Calculated properties

formula, space group, system, measured, method, remark, result
Sm2ZnAl, "Cmmm, #65", -, -, hybrid DFT (HSE06), -, calculated band gap 0.00 eV
BaSrAsSbO6, Cm, -, -, DFT (r2SCAN), -, volume 14.4 Å³/atom
CaSc2Pt3, "P4/mmm, #123", -, -, PET-OMat-S (machine-learned potential), -, elastic constant C44 36.55 GPa; Poisson's ratio (Hill average) 0.345; longitudinal speed of sound in a polycrystal 3.711 km/s; transverse speed of sound in a polycrystal 1.804 km/s; elastic Debye temperature 225.0 K
Al3AsSb2, "I-4m2, #119", -1.2% biaxial strain parallel to (001), -, DD-RSH-CAM, -, calculated band gap 1.54 eV
Ru2PtAl3, "Cmmm, #65", -, -, hybrid DFT (HSE06), -, density of states within about 0.2 eV of the Fermi level 0.154 states/eV per atom; shear modulus (Hill average) 129.6 GPa; Young's modulus (Hill average) 326.1 GPa; Poisson's ratio (Hill average) 0.258; longitudinal speed of sound in a polycrystal 6.331 km/s; transverse speed of sound in a polycrystal 3.617 km/s
BaS2, Immm, -, -, DFT (PBEsol), -, lowest optical phonon at the zone centre (negative if imaginary) 96.50 cm⁻¹
CrIr2Zn, "Cmmm, #65", -, -, hybrid DFT (HSE06), -, density of states within about 0.4 eV of the Fermi level 0.480 states/eV per atom; highest zone-centre vibration of the computed cell 321.9 cm⁻¹
Au3Al, "P6_3/mmc, #194", -, -, DFT (r2SCAN), -, calculated band gap 0.00 eV
MgLaNiSi2, "I-4m2, #119", -, -, r2SCAN+rVV10, -, volume 18.3 Å³/atom
CdI2-type stannic selenide, -, -, volume 25.64 Å³/atom (diffraction), r2SCAN+rVV10, -, volume 26.3 Å³/atom
Ba2Sb, "Fm-3m, #225", -, -, PET-OMAD-S (machine-learned potential), -, formation energy -0.80 eV/atom
Hf4PtCu, "P4/mmm, #123", -, -, hybrid DFT (HSE06), -, volume 19.3 Å³/atom
MnBeZn2O4, "I-42m, #121", -, -, PBE0, -, shear modulus (Hill average) 57.74 GPa; Young's modulus (Hill average) 154.2 GPa; elastic constant C11 215.4 GPa; elastic constant C12 134.0 GPa; elastic constant C13 133.6 GPa; elastic constant C33 176.0 GPa
Mg3ZnO4, "Pm-3m, #221", at 5 GPa, -, DFT (PBEsol), without LO-TO splitting, highest zone-center phonon 537 cm-1
F (elemental fluorine), "R-3m, #166", at 4.5 GPa, -, r2SCAN+D3(BJ), doubtful, volume 11.2 Å³/atom
Ba3V2O8 (barium orthovanadate), "R-3m, #166", at 12 GPa, Ba3V2O8 (R-3m) at ambient pressure: volume 15.88 Å³/atom (diffraction), DFT (LDA), -, volume 13.5 Å³/atom
Y2PdCd, "P4/mmm, #123", -, -, PET-OMAD-S (machine-learned potential), -, bulk modulus 75 GPa
CaAg2In, "Fm-3m, #225", in the YAg2In lattice, -, hybrid DFT (HSE06), -, density of states within about 0.2 eV of the Fermi level 0.363 states/eV per atom
KBC, "P-6m2, #187", -, -, DFT (PBEsol), without LO-TO splitting, highest zone-center phonon 968 cm-1
Na3VO4 (trisodium orthovanadate), "I-42m, #121", -, -, LDA+U, -, lowest optical phonon at the zone centre (negative if imaginary) 136.6 cm⁻¹; mean electronic relative permittivity 2.751; long-wavelength refractive index (mean over directions) 1.659; birefringence (extraordinary less ordinary index) -0.003
GaAl5SbAs5, "P3m1, #156", -, -, SevenNet-l3i5 (machine-learned potential), -, elastic constant C44 24.74 GPa; Poisson's ratio (Hill average) 0.294; Vickers hardness (empirical estimate) 4.274 GPa; longitudinal speed of sound in a polycrystal 4.976 km/s; transverse speed of sound in a polycrystal 2.686 km/s; elastic Debye temperature 306.4 K
Ga2Al2BP5, "R3m, #160", +1% biaxial strain parallel to (10-10), -, rev-vdW-DF2, -, calculated band gap 0.81 eV
Cs2HgPbS4, "C2, #5", -, -, TPSSh, -, calculated smallest direct gap 1.984 eV
ZrTiVSi6, "Cm, #8", -, -, hybrid DFT (HSE06), -, formation energy -0.32 eV/atom